Compound	Symmetry	System	Method	Remark	Result	experimental value
CuGaO2	P3m1	-	r2SCAN+D3(BJ)	-	net spin moment 0.0 μB per atom	-
Ba2PbSnO6	P4/mmm	+0.75% uniaxial strain along [100]	MACE-MPA-0 (machine-learned potential)	-	volume 16 Å3/atom	-
Hg3Sb	Pm-3m	-	PET-OMat-S (machine-learned potential)	-	lowest zone-center optical phonon frequency (negative if imaginary) -26.71 cm⁻¹	-
NbWAl10	P312	-	vdW-DF-cx	-	volume 16 Å3/atom	-
Ba2ZrSnO6	P4/mmm	-	rigid-ion Morse (force field)	-	incompressibility 166 GPa	-
CuAlCl4	P2/m	+2.4% uniaxial strain along [100], other dimensions held	r²SCAN	-	calculated band-gap energy 2.2 eV	unstrained CuAlCl4 (P-42c): optical gap = 4.39 eV (powder, diffuse reflectance)
CuCo2Pd	P4mm	-	SevenNet-0 (machine-learned potential)	-	formation enthalpy 0.0 eV/atom	-
2H-WSe2	-	-3.6% uniaxial strain along [0001]	PBE+D3(BJ)	-	static dielectric constant κ 14	unstrained WSe2 (P63/mmc): static permittivity = 16 (in the basal plane)
YSi2NbO8	I-4m2	-	PBE	-	incompressibility 191 GPa	-
NbWV2O8	Cmm2	-	PBE	-	electronic DOS in a window of about ±0.4 eV centered on the Fermi energy 0.400 states/eV per atom; spin polarisation of the electronic states near the Fermi level 14.69 %; max. atomic spin moment ms 1.472 μB	-
RuPdNiSi6	Imm2	-	r2SCAN+rVV10	-	electronic DOS in a window of about ±0.2 eV centered on the Fermi energy 0.227 states/eV per atom	-
PtCo3Si4	Amm2	+1% biaxial strain in the (010) plane	PBE	-	electronic DOS in a window of about ±0.2 eV centered on the Fermi energy 0.464 states/eV per atom; spin polarisation of the electronic states near the Fermi level -32.08 %; max. atomic spin moment ms 0.588 μB	-
Be	P4_2/mnm	-	r²SCAN	doubtful: it includes the strain energy of another functional's geometry	energy with respect to the hexagonal close-packed structure 57.05 meV per atom	-
Fe7Co4Pt3	P4/mmm	on the lattice of Fe7Co4Mn3	PBE	-	average nearest-neighbor distance ⟨dNN⟩ 2.439 angstrom; average distance from the Pt site to its 14 nearest neighbors 2.721 angstrom	-
SrCeO3	P3m1	-	PBE	-	static dielectric constant κ 28	-
ZnTiO3	C2/m	-	MACE-MPA-0+D3(BJ) (machine-learned potential)	-	formation enthalpy -2.4 eV/atom	ZnTiO3 (R-3): formation enthalpy = -2.681 eV/atom (298 K)
Hf3Ge3N8	C2	-	r²SCAN	-	mass density 8.265 g/cm^3; average nearest-neighbor distance ⟨dNN⟩ 1.886 angstrom; lattice parameter along the a axis 9.564 angstrom; b 7.528 angstrom; lattice parameter c 6.695 angstrom; ∠(a, c) of the conventional cell 133.8 degrees	-
GaAl2As2Sb	P3m1	-	r²SCAN	-	lowest zone-center optical phonon frequency (negative if imaginary) 55.59 cm⁻¹	-
rock-salt HfC	-	-2.4% biaxial strain in the (001) plane, other dimensions held	PBE	-	electronic DOS in a window of about ±0.2 eV centered on the Fermi energy 0.140 states/eV per atom; strain energy per atom 29.85 meV per atom; mean in-plane stress σ∥ (positive = tensile) -16.98 GPa	-
Hf2SnS3Se3	-	2D sheet	HSE06@PBE	-	E_vac − E_CBM 5.2 eV	-
MgGeP2	I-42d	on the lattice of MgSiP2	PBE	without LO-TO splitting	highest Γ-point phonon frequency 402 cm⁻¹	-
Cs2Pt3S2Se2	Fmm2	-3% uniaxial strain along [100]	PBEsol	without LO-TO splitting	highest Γ-point phonon frequency 348 cm⁻¹	-
KPdF3	Pm-3m	-	PBEsol	-	volume 15 Å3/atom	-
KAsO2	Pbcm	-	PBEsol	-	volume 18 Å3/atom	volume = 18.03 Å³/atom (diffraction)